Calculated properties

Formula & Symmetry & lab value & Theory & Remark & Result \\
\hline
orthorhombic PdGe & - & volume 15.75 Å³/atom (diffraction) & rVV10 & - & volume per atom 17.2 A^3/atom \\
orthorhombic PdSe2 & Pbca & band gap 0.4 eV (distorted pyrite-type orthorhombic) & PBE+D3 & - & calculated band gap 0.00 eV \\
orthorhombic GeS2 & Fdd2 & GeS2 (amorphous): optical gap 3.15 eV & HSEsol & it relaxed far from the starting structure & calculated band gap 3.63 eV \\
LuFe2O4 & R-3m & - & DFT-PBE & - & m$_{spin}$(Fe) 3.36 μB \\
KEuSiS4 & P21 & - & DFT-PBEsol & - & magnetization M 0.86 μ_B/atom \\
Heusler Ni$_2$HfAl & - & a = 6.081 Å (Cu2MnAl type) & OFR2 & - & a 6.021 Å \\
cubic FeV$_2$O$_4$ & - & - & B3LYP & - & bulk modulus B$_0$ 176 GPa \\
cubic Na$_2$MoO$_4$ & - & optical gap 4.57 eV (absorption edge from [F(R)hv]^2 plot, UV-Vis diffuse reflectance) & DFT-PBE & - & calculated E$_g$^dir 4.37 eV \\
O5 S2 Sm2 Ti2 & I4/mmm, no. 139 & volume 15.22 Å³/atom (diffraction) & rev-vdW-DF2 & - & volume per atom 15.3 A^3/atom \\
Mn3Ta2O8 & I41/a & a = 11.273 Å (tetragonal anion-deficient fluorite-related, 300 K, powder neutron diffraction) & DFT-PBEsol & - & a 11.164 Å; unit-cell parameter c 9.743 Å \\
Co1 Ga3 & P4$_2$/mnm, no. 136 & - & PBE0 & - & magnetization M 0.00 μ_B/atom \\
Cd2SiO4 & Fddd & bulk modulus 119.2 GPa (single crystal, 298 K, single-crystal X-ray diffraction in a diamond-anvil cell to 9.51 GPa) & LAK, Reuss's bound, as under hydrostatic pressure & - & bulk modulus B$_0$ 120 GPa \\